crystal  space group  case  method  result  experimental value
Ni$_4$B$_3$ (013)  Pnma  no spin  PBEsol  γ$_{surf}$ 2.39 J/m^2  -
ThRh$_2$In  P6$_3$/mmc  -  r2SCAN  bulk modulus 139 GPa  -
GaTe  R3m  -  HSE06+D3  V/N 28.7 Å^3/atom  GaTe (C2/m): volume 29.94 Å³/atom (diffraction)
SrY3Si4  Pmmn  -  r2SCAN+rVV10  heat of formation -0.81 eV/atom  -
Rb$_3$BiO  Cm  -  HSE06  calculated min. direct gap 1.27 eV  -
Ni2SmSi2  #139  -  r2SCAN  heat of formation -0.86 eV/atom  -
Mn$_2$Ir$_3$PdAu  Cmmm  -  r2SCAN  V/N 14.7 Å^3/atom  -
MgAl3SnN5  P21  -  r2SCAN  crystallographic density D$_x$ 4.18 g cm⁻³; energy above the convex hull of competing phases 30 meV per atom; energy of cohesion 5.12 eV/atom  -
Li$_{18}$BeZn$_5$P$_3$ (2$\bar{1}$$\bar{1}$1)  P31m  -  PBEsol  γ$_{surf}$ 0.72 J/m^2  -
ReOs$_2$Ir  Cmcm  -  r2SCAN  heat of formation -0.17 eV/atom  -
YInS$_2$  C2  -  r2SCAN+rVV10  shear modulus 21 GPa; Young's modulus (Y) 53 GPa  -
Nb2Re4Ni6P11S2  R3m  (0001) surface, no spin  r2SCAN  E$_{vac}$ − E$_F$ 6.17 eV  -
K$_2$InNbO$_5$  Ima2  -  r2SCAN  net magnetic moment μ 0.00 μB/atom  -
Mo$_2$GaB$_2$ (110)  P4/mbm  -  r2SCAN  γ$_{surf}$ 2.05 J/m^2  -
AlZrTaO6  P321  face: (1 0 0)  r2SCAN  surface energy γ of the (100) face with its energetically favored termination 1.40 J/m^2  -
Mo$_2$GaC MAX phase  -  -  r2SCAN  V/N 13.2 Å^3/atom  -